We ran DFT-PBEsol on YNi2B2 (Fddd) and found that its lowest zone-centre optic mode frequency (negative when imaginary) is 33.27 cm⁻¹.

When Na2SnBrI3 (I4mm) (at 1.5 GPa) is calculated with N12, the calculated band gap Eg is 0.79 eV.

We ran DFT (r2SCAN) on Ca2TaO4 (I4/mmm) and found that its mean atomic volume is 13.5 Å3/atom.

We ran DFT-PBEsol on Zn3Cd2Te2O3 (P1, #1) and found that its mean atomic volume is 18.4 Å3/atom.

We ran MS0 on AlIn6Sb6As (R3m, #160) (at p = 2 GPa) and found that its calculated band gap Eg is 0.00 eV.

When InCu2Y2 (P4/mbm, #127) (uniaxial strain ε = +1.6% along [110]) is calculated with SG4, the calculated band gap Eg is 0.00 eV.

When HSbS2 (C2/m, #12) is calculated with SCAN+rVV10, the calculated band gap Eg is 1.41 eV.

We ran DFT (r2SCAN) on CrTa4NbGe6 (P2/m) and found that its compression modulus is 141 GPa.

We ran vdW-DF-cx on Na4ZnP2 (R-3m) (remark: doubtful: it includes the strain energy of another functional's geometry) and found that its E_form is -0.36 eV per atom.

We ran r2SCAN+rVV10 on Al2AuPd (Fm-3m, #225) and found that its DOS within ~0.4 eV of EF is 0.201 states/eV per atom.

When Mg2Y3 (P4/mmm) is calculated with PET-MAD-S 1.6 (machine-learned potential), the c44 is 39.82 GPa, the VRH Poisson's ratio is 0.255, the longitudinal wave velocity of the polycrystalline aggregate is 4.407 km s⁻¹, the S-wave velocity of the polycrystalline material is 2.528 km s⁻¹ and the θD from the mean sound velocity is 272.1 K.

When Al3Ag3Y3SrBa2 (Imm2, #44) is calculated with hybrid DFT (HSE06), the DOS within ~0.4 eV of EF is 0.586 states/eV per atom.

When Sn4CuPd (P4/mmm, #123) is calculated with DFT (r2SCAN), the mean atomic volume is 22.4 Å3/atom.

When BiNa (P6_3/mmc, #194) is calculated with DFT (r2SCAN), the mean Fermi velocity ⟨vF⟩ is 4.203 10⁵ m/s.

We ran SCAN on Si3P4 (P-43m) (on the lattice of Si3As4) and found that its calculated band gap Eg is 0.95 eV.

When Ba5Bi2OTe (P4/mmm) is calculated with LAK, the mean atomic volume is 41.3 Å3/atom.

We ran DFT (LDA) on Zr2TaHfGe2 (P4mm, #99) and found that its E_form is -0.47 eV per atom.

We ran DFT-PBEsol on Ga2Fe5Ge (I4/mmm, #139) and found that its density is 9.076 g/cc, its ⟨dNN⟩ is 2.422 Å, its length of lattice vector a is 3.980 Å, its cell length c is 11.35 Å and its Ge-site bond length averaged over the 8 nearest neighbours is 2.413 Å.

When BeRbSb (P6_3/mmc, #194) is calculated with hybrid DFT (HSE06), the calculated band gap Eg is 1.23 eV.

When PtRu (P4/mmm, #123) (applied [001]–[100] shear of +2.25%) is calculated with DFT (r2SCAN), the ⟨dNN⟩ is 2.714 Å, the minimum first-shell coordination distance d_min of Pt is 2.714 Å and the first-shell Pt bond distance (max.) is 2.761 Å.

We ran DFT-PBEsol on Na3Mn2BiO6 (C2/m) (at 15 GPa) and found that its maximum local spin moment is 3.388 μ_B.

When Mg4Co8Al3Si (Pm-3m) (on the lattice of Mg4Rh8Al3Si) is calculated with DFT (r2SCAN) (remark: doubtful), the DOS within ~0.4 eV of EF is 0.596 states/eV per atom.

We ran MACE-MPA-0+D3(BJ) (machine-learned potential) on HgI (I4/mmm, #139) (at p = 0.5 GPa) and found that its mean atomic volume is 35.1 Å3/atom. Measurements on HgI (I4/mmm) at ambient pressure find a volume of 34.92 Å³/atom (150 K, diffraction).

When PbTlBr3 (Pnma, #62) is calculated with SevenNet-0 (machine-learned potential), the E_form is -1.04 eV per atom.